| formula | symmetry | system | theory | result | measured |
|---|---|---|---|---|---|
| TiRuTe | F-43m | gap: HSE06, wavelength: 1550, thickness: 500 | r2SCAN+rVV10 with independent particles and HSE06's gap | polarization-dependent absorption edge shift 0.00 eV; absorption coefficient at 1550 nm 0.00 per μm; theoretical maximum solar cell efficiency for a film 500 nm thick 15.8 %; ion-clamped dielectric constant within the independent-particle approximation (IPA) 16.12 | - |
| Ga₂InN₃ | Cc | gap: own, wavelength: 1550, thickness: 500 | r2SCAN with independent particles and r2SCANh's gap | polarization-dependent absorption edge shift 0.04 eV; absorption coefficient at 1550 nm 0.00 per μm; theoretical maximum solar cell efficiency for a film 500 nm thick 24.9 %; ion-clamped dielectric constant within the independent-particle approximation (IPA) 5.71 | Ga2InN3 (alloy, P63mc): electronic permittivity = 5.48 (film, NIR-UV spectroscopic ellipsometry) |
| As₅BrCl₂Ga₅H₅I₂ | Pmn2₁ | - | r2SCAN with independent particles and HSE06's gap | polarization-dependent absorption edge shift 0.97 eV; ion-clamped dielectric constant within the independent-particle approximation (IPA) 5.43; theoretical maximum solar cell efficiency for a film 500 nm thick 11.8 %; absorption coefficient at 589 nm 0.00 per μm | - |
| Sm2CuFeO6 | P21/c | - | r2SCAN+U with independent particles and r2SCAN+U's gap | polarization-dependent absorption edge shift 0.08 eV; ion-clamped dielectric constant within the independent-particle approximation (IPA) 10.40; absorption coefficient at 589 nm 19.97 per μm; theoretical maximum solar cell efficiency for a film 50 nm thick 16.3 % | - |
| K₂Te₃ | Pnma | - | r2SCAN+rVV10 with independent particles and HSE06's gap | polarization-dependent absorption edge shift 0.08 eV; ion-clamped dielectric constant within the independent-particle approximation (IPA) 8.61; theoretical maximum solar cell efficiency for a film 500 nm thick 17.9 %; absorption coefficient at 589 nm 28.17 per μm | - |
| O₆Sc₂W | P2/c | gap: HSE06, wavelength: 589, thickness: 500 | r2SCAN with independent particles and HSE06's gap | polarization-dependent absorption edge shift 0.14 eV; absorption coefficient at 589 nm 0.00 per μm; theoretical maximum solar cell efficiency for a film 500 nm thick 0.0 %; ion-clamped dielectric constant within the independent-particle approximation (IPA) 4.90; V-number 27.9 | - |
| MnO₃Tc | Pnma | - | r2SCAN+U with independent particles and r2SCAN+U's gap | polarization-dependent absorption edge shift 0.24 eV; ion-clamped dielectric constant within the independent-particle approximation (IPA) 8.29; absorption coefficient at 589 nm 24.83 per μm; theoretical maximum solar cell efficiency for a film 50 nm thick 11.4 % | - |
| CuO | P2₁/c | - | r2SCAN+U with independent particles and r2SCAN+U's gap | polarization-dependent absorption edge shift 0.14 eV; ion-clamped dielectric constant within the independent-particle approximation (IPA) 7.76; absorption coefficient at 589 nm 15.42 per μm; theoretical maximum solar cell efficiency for a film 30 nm thick 15.3 % | CuO (C2/c): electronic permittivity = 6.45 (polycrystal, ellipsometry) |
| S₈Te₆W₇ | P6̄ | - | r2SCAN with independent particles and HSE06's gap | polarization-dependent absorption edge shift 0.94 eV; ion-clamped dielectric constant within the independent-particle approximation (IPA) 12.76; theoretical maximum solar cell efficiency for a film 500 nm thick 32.9 %; absorption coefficient at 589 nm 5.93 per μm | - |
| Ba16GeO17 | P21/m | - | r2SCAN+rVV10 with independent particles and HSE06's gap | polarization-dependent absorption edge shift 1.57 eV; ion-clamped dielectric constant within the independent-particle approximation (IPA) 3.96; theoretical maximum solar cell efficiency for a film 500 nm thick 18.5 %; absorption coefficient at 589 nm 2.46 per μm | - |
| Lu2ZnS4 | P-3m1 | gap: HSE06, wavelength: 589, thickness: 500 | r2SCAN+rVV10 with independent particles and HSE06's gap | polarization-dependent absorption edge shift 0.04 eV; absorption coefficient at 589 nm 0.34 per μm; theoretical maximum solar cell efficiency for a film 500 nm thick 7.9 %; ion-clamped dielectric constant within the independent-particle approximation (IPA) 5.80 | - |
| chalcopyrite InLiTe₂ | I4̄2d | gap: G0W0, wavelength: 589, thickness: 500 | r2SCAN+rVV10 with independent particles and G0W0's gap | polarization-dependent absorption edge shift 0.08 eV; absorption coefficient at 589 nm 0.00 per μm; theoretical maximum solar cell efficiency for a film 500 nm thick 7.1 %; ion-clamped dielectric constant within the independent-particle approximation (IPA) 6.13 | - |
| Dy₆O₁₂TiZn | Cm | gap: HSE06, wavelength: 589, thickness: 500 | r2SCAN with independent particles and HSE06's gap | polarization-dependent absorption edge shift 0.08 eV; absorption coefficient at 589 nm 0.00 per μm; theoretical maximum solar cell efficiency for a film 500 nm thick 0.0 %; ion-clamped dielectric constant within the independent-particle approximation (IPA) 3.81; V-number 43.4 | - |
| Ca₂FeO₆Os | Pca2₁ | - | r2SCAN+U with independent particles and r2SCAN+U's gap | polarization-dependent absorption edge shift 0.19 eV; ion-clamped dielectric constant within the independent-particle approximation (IPA) 6.98; absorption coefficient at 589 nm 21.51 per μm; theoretical maximum solar cell efficiency for a film 50 nm thick 19.9 % | - |
| Ba₁₀Te₂₄Th | P422 | - | r2SCAN+rVV10 with independent particles and HSE06's gap | polarization-dependent absorption edge shift 0.06 eV; ion-clamped dielectric constant within the independent-particle approximation (IPA) 8.57; theoretical maximum solar cell efficiency for a film 500 nm thick 8.9 %; absorption coefficient at 589 nm 7.96 per μm | - |
| PbFCl-type BrCaF | P4/nmm | gap: HSE06, wavelength: 589, thickness: 500 | r2SCAN with independent particles and HSE06's gap | polarization-dependent absorption edge shift 0.19 eV; absorption coefficient at 589 nm 0.00 per μm; theoretical maximum solar cell efficiency for a film 500 nm thick 0.0 %; ion-clamped dielectric constant within the independent-particle approximation (IPA) 3.10; V-number 44.0 | - |